Task: estimate the DFT (PBEsol) result for AuAgC4N4 (P2/c) (remark: doubtful: it relaxed to a cell whose proportions differ from the given one's by over 8%).
Answer: computed largest eigenvalue gap in the neighborhood of the Fermi level 2.601 eV and computed E$_{LUMO}$ − E$_{HOMO}$ 2.601 eV

Task: estimate the PET-OMAD-S (machine-learned potential) result for the Sr$_\text{In}$ defect in cubic Pd-In compound Pd$_3$In (Pm-3m, cubic) (1 out of 8).
Answer: energy of substitution 0.76 eV

Q: What does DFT-LDA give for the (001) surface of Cd2CuP2O8 (P-1) (19.5 Å film) (remark: doubtful: it includes the strain energy of another functional's geometry)?
A: The specific surface energy is 0.16 J m-2.

Q: What does DFT-LDA give for tetragonal Mg1 O4 Se1 (I-4, tetragonal)?
A: The compression modulus is 11 GPa.

Q: What does HSE06 hybrid DFT give for the Pb$_\text{Sn}$ defect (site 2 of 2) in tetragonal Ca-Pd-Sn compound CaPd$_{12}$Sn$_3$ (P4/mmm, tetragonal) (1 out of 6)?
A: The energy of substitution is 0.78 eV.

Task: estimate the HSE06 hybrid DFT result for an orthorhombic In-Bi compound InBi(010) slab (Pmmn, orthorhombic) (11.3 Å slab) (remark: doubtful).
Answer: mean density of states in a window of roughly ±0.2 eV centred on E$_F$ 0.467 states/eV per atom

Task: estimate the r2SCAN meta-GGA result for TaNb2HfO8 (Pmmm) (remark: doubtful: the cell and its end members may not have kept one structure).
Answer: mixing energy relative to Nb$_3$HfO$_8$ and Ta$_3$HfO$_8$ in the Pmmm structure -2.359 meV atom⁻¹

Q: What does r2SCAN meta-GGA give for the Ti$_\text{Y}$ defect in orthorhombic Y-Ni-Zn compound YNi$_3$Zn$_2$ (Cmmm, orthorhombic) (1 out of 6)?
A: The mean density of states in a window of roughly ±0.4 eV centred on E$_F$ is 0.636 states/eV per atom.

Q: What does HSE06 hybrid DFT give for Y2Sc2AlN5 (C2/m)?
A: The computed E$_g$ is 1.27 eV.

Q: What does DFT (PBEsol) give for the neutral V$_\text{Pt}$ defect (next to 1 Au and 11 Pt) in tetragonal Pt-Au compound Pt$_8$Au (I4/mmm, tetragonal) (cell size N$_{atoms}$ = 27)?
A: The mean density of states in a window of roughly ±0.4 eV centred on E$_F$ is 1.428 states/eV per atom.

Experimentally, LaTaO4 (Cmc21) has a volume of 13.61 Å³/atom (diffraction).
Task: estimate the DFT (PBEsol) result for monoclinic lanthanum tantalum oxide (LaTaO$_4$) (P2/c, monoclinic).
Answer: atomic volume 13.6 Å³ per atom

Q: What does HSE06 hybrid DFT give for a Ruddlesden-Popper Sr$_3$Fe$_2$O$_6$(101) slab (3.7 Å slab) (remark: not the ground state)?
A: The net magnetization is 0.91 μB per atom.